Calculated properties

Sn2FeNbO6 (P4/mmm, tetragonal), at a pressure of 3 GPa by PBEsol -> density of states within about 0.2 eV of the Fermi level 0.338 states/eV per atom, spin polarisation near the Fermi level -65.02 %, largest spin moment on one atom 2.222 μB
beta-PbF2, under biaxial strain of +1.5% in the (111) plane by LAK -> volume 18.0 Å³ per atom; vs measured: unstrained PbF2 (Fm-3m): volume 17.46 Å³/atom (diffraction)
GaAlAsSb (R3m, rhombohedral), under biaxial strain of +2% in the (10-10) plane by PBE+D3 -> volume 26.9 Å³ per atom
TiSi (Cmmm, orthorhombic), under biaxial strain of -1.5% in the (001) plane by LDA -> lattice constant a 3.533 Å, lattice constant b 4.026 Å, lattice constant c 3.815 Å, density 4.648 g/cm³, mean distance to the nearest neighbour 2.600 Å, shortest distance from Si to its first shell of neighbours 2.600 Å; vs measured: unstrained TiSi (Pnma): density 4.21 g/cm³ (X-ray)